{"compound": "quaternary Heusler SnCoRhMn", "method": "TPSS", "net moment [μB/atom]": 1.26, "measured": "saturation moment per atom 1.208 μB (5 K, SQUID magnetometry)"}
{"compound": "Zn₆CuMn", "space_group": "P4/mmm", "system": "(001)-plane biaxial strain: +2%", "method": "r²SCAN", "net moment [μB/atom]": 0.45}
{"compound": "CaRu₂BPb₂", "space_group": "P4/mmm", "system": "at the lattice parameters of CaRu₂BGe₂", "method": "HSE06", "calculated band gap [eV]": 0.00}
{"compound": "Ba₄SbTe₂Cl", "space_group": "I4/mmm", "method": "PBEsol", "elastic Debye temperature [K]": 177.4}
{"compound": "body-centered cubic aluminum", "system": "at 5 gigapascals", "method": "rSCAN", "density of states within about 0.2 eV of the Fermi level [states/eV per atom]": 0.369, "mean Fermi velocity [10⁵ m/s]": 16.73}
{"compound": "Ag3Al5", "space_group": "Cm", "system": "-2% biaxial strain in the (001) plane", "method": "PBEsol", "volume [Å³/atom]": 15.9}
{"compound": "SnIrTiLi", "space_group": "F-43m", "system": "at the lattice parameters of LiHfIrSn", "method": "r²SCAN", "bulk modulus [GPa]": 110}
{"compound": "ordered Al₁.₅Ga₀.₅Se₃", "space_group": "Cm", "system": "(001) biaxial strain, ε∥ = +3%, ε⊥ = 0", "method": "HSE06", "calculated band gap [eV]": 3.03}
{"compound": "Ir₇Ti₅", "space_group": "P-3m1", "system": "at the lattice parameters of Ti₅Co₇", "method": "PBEsol", "density of states within about 0.4 eV of the Fermi level [states/eV per atom]": 0.859}
{"compound": "La₄GeP₂Se", "space_group": "Imma", "method": "PBEsol", "density of states within about 0.4 eV of the Fermi level [states/eV per atom]": 0.346, "energy relative to the P2/m order [meV/atom]": 0.181}
{"compound": "Ni₂Fe₂Mn₃", "space_group": "Imm2", "method": "PBEsol", "remark": "doubtful", "longest distance from Ni to its first shell of neighbours [Å]": 2.508}
{"compound": "TaZr₄N₄", "space_group": "I4/m", "method": "SCAN", "calculated band gap [eV]": 0.00}